compound, space group, case, functional, average volume per atom [Å³ per atom], observed
Mo₃Au₅, No. 65, at 6 GPa, r2SCAN+rVV10, 16, -
ScInCr₂O₈, No. 164, -, MS-PBEl, 17, -
ZnHfS3, R-3, at 6 GPa, PET-OMat-S (machine-learned potential), 19, -
AlB4Sb3As2, R3m, -, GGA-PBEsol, 18, -
BiTe (bismuth monotelluride), No. 225, -, GFN1-xTB (tight binding), 31, volume 33.85 Å³/atom (diffraction)
Cd3Mg2S4Se, Imm2, -, r²SCAN, 20, -
CF₄ (carbon tetrafluoride), No. 36, at 2 GPa, HSE06+D3, 12, CF4 (C2/c) at ambient pressure: volume 13.32 Å³/atom (diffraction)
TaRuFeTl, No. 216, -, HISS, 15, -
BiAgSe2, P-421m, -, GGA-PBEsol, 26, BiAgSe2 (R-3m): volume 24.77 Å³/atom (diffraction)
Ta4ReSe10, Cm, -, r2SCAN+rVV10, 22, -
coesite (silica), No. 15, -0.8% uniaxial strain along [001], non-SCC DFTB (tight binding), 11, unstrained SiO2 (C2/c): volume 11.45 Å³/atom (diffraction)
Au₅Zn, No. 189, -, TM, 17, -
Ag₃Au₃O₄, No. 166, +1.2% uniaxial strain along [0001], r²SCAN, 17, -
C₁₈H₈Se₄, No. 14, -, HSE06+D3, 13, -
δ-AuSn, P63/mmc, -2% biaxial strain in the (0001) plane, r²SCAN, 22, unstrained AuSn (P63/mmc): volume 22.35 Å³/atom (diffraction)
Ba₂YAgO₄, No. 123, at 20 GPa, HSEsol, 17, -
Pb₃SnCd₂Te₆, No. 156, -, MACE-MPA-0 (machine-learned potential), 33, -
ordered BaMg₂Zn₀.₅Cd₀.₅Au, No. 99, -, r²SCAN, 26, -
TaCo₄Al₅, No. 123, +1% biaxial strain in the (001) plane, r2SCAN+rVV10, 12, -
KCuPS4, I-4, -, PET-OMat-S (machine-learned potential), 26, -
SrNi2P2, I4/mmm, +1.2% biaxial strain in the (110) plane, rMS-RPBEl, 17, -
NaLaIn₂I₆, No. 146, -, HSE06, 46, -
Ti₄MoGeSi₂, No. 44, +2.4% biaxial strain in the (001) plane, r²SCAN, 15, -
ordered Mg₂Sn₀.₅Si₀.₅O₄, No. 156, -, HSE06, 11, -